Crystal	Space group	Case	Method	Remark	Result	experimental value
Cu3AsSe4	P-43m	-3% [001] uniaxial strain	HSEsol	-	density of states within about 0.2 eV of the Fermi level 0.167 states/eV per atom	-
Sn2NiF6	Cmce	-	PBE+U	-	formation energy -2.40 eV per atom	-
ZnWN2	P63mc	-	MACE-MPA-0 (machine-learned potential)	-	bulk modulus 239 GPa	-
W5MoN6	P3m1	-	DFT-PBEsol	without LO-TO splitting	highest zone-center phonon frequency 743 cm⁻¹	-
HfPtS3Te	P3m1	-	rev-vdW-DF2	-	volume 22.8 Å³ per atom	-
Co2Pd8Ga	C2/m	-	DFT-PBEsol	-	density of states within about 0.4 eV of the Fermi level 1.042 states/eV per atom; spin polarisation near the Fermi level -48.63 %; largest spin moment on one atom 2.033 μB	-
Ti3TaNb2GeSi2	Cm	-	PET-OMAD-S (machine-learned potential)	-	shear modulus (Hill average) 77.43 GPa; Young's modulus (Hill average) 200.6 GPa; highest zone-centre vibration of the computed cell 410.9 cm⁻¹; energy relative to the Amm2 order 0.162 meV/atom; Poisson's ratio (Hill average) 0.295; longitudinal speed of sound in a polycrystal 5.963 km/s	-
La4PTe3	R-3m	-	DFT-HSE06	-	density of states within about 0.2 eV of the Fermi level 0.426 states/eV per atom	-
KZr3O6	Cm	-	SevenNet-l3i5 (machine-learned potential)	-	formation energy -2.88 eV per atom	-
wurtzite zinc telluride	P6_3mc	+3% (11-20) biaxial strain, out-of-plane dimension fixed	DFT-r2SCAN	-	mean electron effective mass 0.10 electron masses	unstrained ZnTe (F-43m): electron mass 0.12 m_e (weighted average over directions)
Zr3Si5C8	P3m1	-	PET-OMat-S (machine-learned potential)	-	lowest optical phonon at the zone centre (negative if imaginary) 32.67 cm⁻¹	-
CaMn2As2	P4/nmm	-	DFT-PBEsol	not the ground state; doubtful	extinction coefficient at 589 nm 2.053	-
scandium disilicide	Cmcm	-	DFT-r2SCAN	-	volume 16.8 Å³ per atom	ScSi2 (P6/mmm): volume 15.02 Å³/atom (diffraction)
Hf3Zr3PtSb2	P-62m	(0001) plane strained biaxially by +1%	MS-B86bl	-	density of states within about 0.2 eV of the Fermi level 0.552 states/eV per atom; energy relative to the unstrained cell 3.022 meV/atom; mean in-plane stress, positive in tension 2.310 GPa	-
Co3Si	P63/mmc	-	DFT-r2SCAN	-	volume 10.6 Å³ per atom	-
NbRh7	Fm-3m	-	MACE-MPA-0 (machine-learned potential)	-	lowest optical phonon at the zone centre (negative if imaginary) 95.30 cm⁻¹	-